Calculated properties

[r²SCAN] LaErPAs (R3m): average band velocity magnitude at E_F = 0.846 10⁵ m/s, max. atomic spin moment m_s = 2.796 Bohr magnetons
[optB88-vdW] moncheite (platinum ditelluride) (remark: doubtful): average band velocity magnitude at E_F = 5.151 10⁵ m/s
[PBE] Sb (Pm-3m), at 1 GPa: average band velocity magnitude at E_F = 15.97 10⁵ m/s
[PBEsol] cubic Pd₂AgLi (Fm3̄m): average band velocity magnitude at E_F = 3.308 10⁵ m/s
[PBE] dyscrasite (Ag₃Sb) (Pmm2), +2% biaxial strain in the (100) plane (remark: doubtful): average band velocity magnitude at E_F = 8.086 10⁵ m/s, energy relative to the unstrained structure = 4.934 meV per atom
[r²SCAN] Heusler FeCo₂In (Fm3̄m): average band velocity magnitude at E_F = 4.366 10⁵ m/s, max. atomic spin moment m_s = 3.001 Bohr magnetons
[WC] hexagonal manganese telluride (MnTe) (P6₃/mmc), at 1 GPa: average band velocity magnitude at E_F = 3.211 10⁵ m/s, max. atomic spin moment m_s = 3.766 Bohr magnetons [measured: MnTe (P63/mmc): ordered moment = 4.62 μB (for Mn, at 2 K, by neutron diffraction, on a single crystal)]
[WC] ZrN (P63/mmc), -1.5% biaxial strain in the (0001) plane (remark: doubtful): average band velocity magnitude at E_F = 4.722 10⁵ m/s
[LDA] MnZnPBr (R3m): average band velocity magnitude at E_F = 2.712 10⁵ m/s, max. atomic spin moment m_s = 4.061 Bohr magnetons
[WC] tetragonal TiVMnFe (P4mm), at 10 GPa: average band velocity magnitude at E_F = 3.758 10⁵ m/s
[revPBE] delta-niobium nitride: average band velocity magnitude at E_F = 8.694 10⁵ m/s
[PBEsol] trigonal FeCoCu (P3m1): average band velocity magnitude at E_F = 2.679 10⁵ m/s
[PBEsol] B2 ZnAu (Pm3̄m) (remark: doubtful): average band velocity magnitude at E_F = 14.83 10⁵ m/s
[PBE] rhombohedral MgPb (R3̄m) (remark: doubtful): average band velocity magnitude at E_F = 12.02 10⁵ m/s
[PBEsol] tetragonal Mn₂FeCo (P4/mmm), +2% uniaxial strain along [001]: average band velocity magnitude at E_F = 2.474 10⁵ m/s, degree of spin polarisation around E_F = 74.68 %, max. atomic spin moment m_s = 2.318 Bohr magnetons, energy relative to the unstrained structure = 2.132 meV per atom, stress along the uniaxial loading direction (positive for tension) = 3.027 GPa
[MS2] 1T-palladium ditelluride, at 1 GPa (remark: doubtful): average band velocity magnitude at E_F = 6.313 10⁵ m/s
[LDA] cubic YGa₃ (Pm3̄m) (remark: doubtful): average band velocity magnitude at E_F = 6.605 10⁵ m/s
[PBEsol] cubic InPtAgGa (F4̄3m): average band velocity magnitude at E_F = 7.825 10⁵ m/s
[PBEsol] hexagonal Mn₂SeTe (P6̄m2), -2.4% uniaxial strain along [0001]: average band velocity magnitude at E_F = 3.181 10⁵ m/s, max. atomic spin moment m_s = 3.635 Bohr magnetons, energy relative to the unstrained structure = 3.052 meV per atom, stress along the uniaxial loading direction (positive for tension) = -1.751 GPa
[AM05] Al3Sn (I4/mmm) (remark: doubtful): average band velocity magnitude at E_F = 10.97 10⁵ m/s
[vdW-DF-cx] tetragonal SnHgS₂ (P4mm): average band velocity magnitude at E_F = 7.184 10⁵ m/s